First-principles data

Within LDA, a sheet of HfSeTe (P3m1) (2 layers) is found to have a density of states within about 0.2 eV of the Fermi level of 0.252 states/eV per atom.
Within PBE, a neutral Te vacancy (next to 3 Sb) in a sheet of BiSbSeTe2 (35-atom cell, from the pure elements) is found to have a formation energy of 1.4 eV.
Within HSE06+D3(BJ), the (110) surface of chalcopyrite CuGaSe$_{2}$ (I$\bar{4}$2d, #122) (4.0-Å-thick slab) is found to have an electron affinity of 3.5 eV. When CuGaSe2 (I-42d) is measured, the electron affinity is 4 eV.
An isolated sheet of InSbSeTe$_{2}$ (R3m, #160) (N = 2 layers) was studied in PBE+D3(BJ) (remark: doubtful), where its ionization energy equals 5.3 eV.
Within PBEsol, the (11$\bar{2}$0) surface of MgZnO$_{2}$ (P3m1, #156) (8.2-Å-thick slab) is found to have a calculated smallest direct gap of 2.035 eV. Experimentally, MgZnO2 (alloy, P63mc) has a band gap of 4.5 eV (film).
Within PBEsol, a neutral oxygen-site vacancy (site 1 of 6) in HfZr$_{3}$O$_{8}$ (Amm2, #38) (24-atom supercell, referenced to the pure elements) is found to have a formation energy of 6.3 eV.
Within PBEsol, the (100) surface of Pb$_{3}$Cd$_{2}$Te$_{5}$ (C2/m, #12) (19.2-Å-thick slab) is found to have an electron affinity of 4.5 eV.
Pa$_{3}$Sb$_{4}$ (I$\bar{4}$3d, #220) was studied in PBEsol, where its Poisson's ratio (Hill average) equals 0.288.
Within PBEsol, the (111) surface of cuprite (Cu$_{2}$O) (7.3-Å-thick slab) is found to have a mean distance to the nearest neighbour of 1.841 Å, a distance between the film's outermost nuclei of 6.209 Å and a shortest distance between two atoms of 1.825 Å.
Within PBEsol, the (110) surface of Mg$_{4}$ZnO$_{5}$ (C2/m, #12) (5.6-Å-thick slab) is found to have an ionization energy of 4.8 eV.
A tin substitutional on antimony in Al$_{2}$PSb (P$\bar{4}$m2, #115) (substitution level 1/8) was studied in PBE+D3(BJ) (remark: doubtful), where its substitution energy equals 1.3 eV.
HfSnS$_{2}$Se$_{2}$ (P3m1, #156) was studied in r2SCAN+D3(BJ), where its lattice constant a equals 3.716 Å and its lattice constant c equals 12.25 Å.
Within LDA, an indium substitutional on germanium (site 2 of 6) in Ge$_{3}$Si (P3m1, #156) (substitution level 1/24) is found to have a substitution energy of 1.0 eV.
Within r²SCAN, an isolated sheet of SnPtS$_{2}$Se$_{2}$ is found to have an ionization energy of 5.8 eV.
The (11-20) surface of ZrNbN2 (P-6m2) (6.1 Å film) was studied in r2SCAN+rVV10, where its work function equals 3.9 eV.
A neutral native Sr interstitial in BaHf2O6Sr (Cmmm, no. 65) (supercell of 30 atoms) was studied in PBE (remark: doubtful), where its net spin moment of the cell equals 0.222 μB and its largest spin moment on one atom equals 0.035 μB.
Within PBE, ZnSiO3 (C2/m) is found to have a lattice constant a of 11.04 Å, a lattice constant b of 2.805 Å, a lattice constant c of 7.629 Å, a density of 4.407 g/cm³, a mean distance to the nearest neighbour of 1.806 Å and a β of the conventional cell of 115.5 °. When ZnSiO3 (amorphous) is measured, the density is 3.86 g/cm³ (glass).
A silver substitutional on palladium (site 2 of 3) in Y$_{3}$Pd$_{4}$ (R$\bar{3}$, #148) (substitution level 1/16) was studied in PBEsol, where its substitution energy equals 1.0 eV.
A (0001) film of SiO2 (about 7 Å thick, with Se for the outermost O) was studied in PBE, where its ionization energy equals 6.4 eV.
The (110) surface of CoAg$_{2}$Cu (P4mm, #99) (3.8-Å-thick slab) was studied in PBE (remark: doubtful: it includes the strain energy of another functional's geometry), where its surface energy equals 1.2 J/m2.
The (11$\bar{2}$0) surface of MgScAlO$_{4}$ (R3m, #160) (6.5-Å-thick slab) was studied in r²SCAN, where its ionization energy equals 6.0 eV.
N substituting for O (site 4 of 6) in CdZn5O6 (P3m1) (1 in 18) was studied in PBE, where its lattice constant a equals 3.324 Å, its lattice constant c equals 16.40 Å, its mean distance from the doped site to its 4 nearest neighbours equals 1.961 Å and its change in volume per atom equals -0.207 %.
The (001) surface of ZrTiSiGe (P2$_{1}$/m, #11) (13.6-Å-thick slab) was studied in PBE, where its work function equals 2.8 eV.
Within PBEsol, LiInAsCl (R3m) is found to have a calculated widest gap near the Fermi level of 0.886 eV and a calculated gap between filled and empty levels of 0.886 eV.
Within r²SCAN, Cs$_{2}$Pb$_{2}$Cl$_{5}$F (Amm2, #38) (remark: doubtful: it includes the strain energy of another functional's geometry) is found to have an energy of mixing from CsPbF3 and CsPbCl3 in the Amm2 structure of -2.009 meV/atom.
Within PBEsol, the (11-20) surface of YLuO3 (P63/mmc) (3.6 Å film) is found to have an electron affinity of 2.1 eV.
Within RPBE, a nitrogen substitutional on oxygen (4-fold site) in InAl$_{3}$O$_{6}$ (R3, #146) (doped with 8.33% nitrogen) is found to have a net spin moment of the cell of 0.998 μB and a largest spin moment on one atom of 0.511 μB.
Neutral carbon in an interstitial position in fluorite-type LuH$_{2}$ (24 atoms per supercell) was studied in LDA, where its density of states within about 0.4 eV of the Fermi level equals 0.132 states/eV per atom.
Within HSE06@PBE, the (110) surface of SnS$_{2}$ (I$\bar{4}$2d, #122) (7.8-Å-thick slab) is found to have an electron affinity of 4.5 eV. When SnS2 (P-3m1) is measured, the electron affinity is 4.16 eV (single crystal, 300 K, slight surface contamination, possible band bending, XPS and IPES).
A neutral aluminum-on-scandium antisite defect (site 3 of 3) in Sc$_{7}$AlN$_{8}$ (Cmmm, #65) (32-atom supercell, referenced to the pure elements) was studied in PBE (remark: doubtful: it includes the strain energy of another functional's geometry), where its formation energy equals 1.9 eV.
La$_{2}$O$_{3}$ (P6/mmm, #191) (+2% biaxial strain in the (0001) plane) was studied in PBEsol, where its lattice constant a equals 6.425 Å and its lattice constant c equals 3.233 Å.
A neutral oxygen-site vacancy in rutile VO$_{2}$ (P4$_{2}$/mnm, #136) (24 atoms per supercell) was studied in PBEsol, where its density of states within about 0.4 eV of the Fermi level equals 0.570 states/eV per atom, its spin polarisation near the Fermi level equals 48.88 %, its net spin moment of the cell equals 8.044 μB and its largest spin moment on one atom equals 1.327 μB.